[GGA-PBEsol] Ta2WSi6 in C222, (001) surface, 13.1 Å film (remark: doubtful: it includes the strain energy of another functional's geometry): surface energy = 2.57 J/m2
[GGA-PBE] Mg2Hg2S3Se in R3m, rhombohedral, (11-20)-oriented surface, 8.4 Å film: computed bandgap = 1.60 eV
[optB86b-vdW] HfSnS2Se2 in Pm, sheet, 2 layers (remark: doubtful): electron work function = 5.99 eV
[GGA-PBE] aluminum gallium nitride AlGa5N6 in P31m, trigonal, (10-10)-oriented surface, 4.8 Å film: surface energy = 1.74 J/m2
[GGA-PBE] scandium niobium silicide ScNbSi2 in Pmc21, orthorhombic, (010)-oriented surface, 10.4 Å film: surface energy = 1.91 J/m2
[r²SCAN] PdNi3Si4 in P21/m, (010) surface, 6.8 Å film (remark: doubtful: it includes the strain energy of another functional's geometry): surface energy = 1.77 J/m2
[r²SCAN] Si2GeO6 in C2, monoclinic, neutral V_O (site 2 of 3), 36-atom cell, from the pure elements (remark: doubtful: it includes the strain energy of another functional's geometry): energy of formation = 5.92 eV
[GGA-PBEsol] cadmium monoxide in P42/mnm, tetragonal: cell volume per atom = 17.0 Å3/atom; vs experiment: CdO (Fm-3m): volume = 12.94 Å³/atom (diffraction)
[GGA-PBE] In2GaP3 in Cmc21 (remark: doubtful): static relative permittivity = 14.0
[GGA-PBE] In2AlAs3 in P3m1, (11-20) surface, 6.4 Å film: surface energy = 0.53 J/m2
[LDA] GaAlAsBi in R3m, rhombohedral, (11-20)-oriented surface, 12.6 Å film: computed bandgap = 0.28 eV
[SevenNet-0 (machine-learned potential)] CoPtNi intermetallic in P3m1, trigonal, Cu_Pt, 1 in 9: substitutional energy = -0.23 eV
[GFN1-xTB (tight binding)] TiMoS2Se2 in P3m1, trigonal, Sb_Ti, 1 in 4 (remark: doubtful: it relaxed to a cell whose proportions differ from the given one's by over 8%): density of states within about 0.4 eV of the Fermi energy = 0.376 states/eV per atom
[HSE06@PBE] gallium aluminum nitride GaAlN2, (11-20)-cut slab, about 8 Å thick, with In for the outermost Ga: computed bandgap = 2.46 eV
[SevenNet-0 (machine-learned potential)] Heusler VMn2Al in Fm-3m, (110) surface, 8.1 Å film: surface energy = 2.24 J/m2
[GGA-PBE] MgCdZnTe3 in P63mc, (10-10) surface, 11.6 Å film: electron affinity = 3.68 eV
[PW91] tetragonal barium dioxide, (001)-oriented surface, 3.5 Å film: electron affinity = 1.24 eV
[PET-OMAD-S (machine-learned potential)] Ti2GaAs3 in P-6m2, (11-20) surface, 3.6 Å film: surface energy = 0.83 J/m2
[HSEsol] magnesium chromium molybdenum oxide Mg2CrMoO8 in Amm2, orthorhombic: computed bandgap = 3.96 eV
[revPBE+D3(BJ)] magnesium cadmium zinc sulfide MgCdZn3S5 in R3m, rhombohedral: harmonic average of the effective mass of holes over crystal directions = 0.600 m0
[Stillinger-Weber (force field)] zinc-blende cadmium(II) selenide: cell volume per atom = 27.7 Å3/atom; vs experiment: CdSe (P63mc): volume = 28.05 Å³/atom (diffraction)
[GGA-PBEsol] magnesium germanium nitride in R3m, rhombohedral, (11-20)-oriented surface, 6.4 Å film: valence band maximum below the vacuum level = 5.09 eV
[GGA-PBEsol] barium copper mercury sulfide Ba2CuHgS4 in P4/mmm, tetragonal, neutral V_Hg, 32-atom cell, from the pure elements: energy of formation = 1.28 eV
[rev-vdW-DF2] Ba2YCu3O8 in P4/mmm, S substituting for O (site 1 of 3), 12.5% S: density of states within about 0.4 eV of the Fermi energy = 0.540 states/eV per atom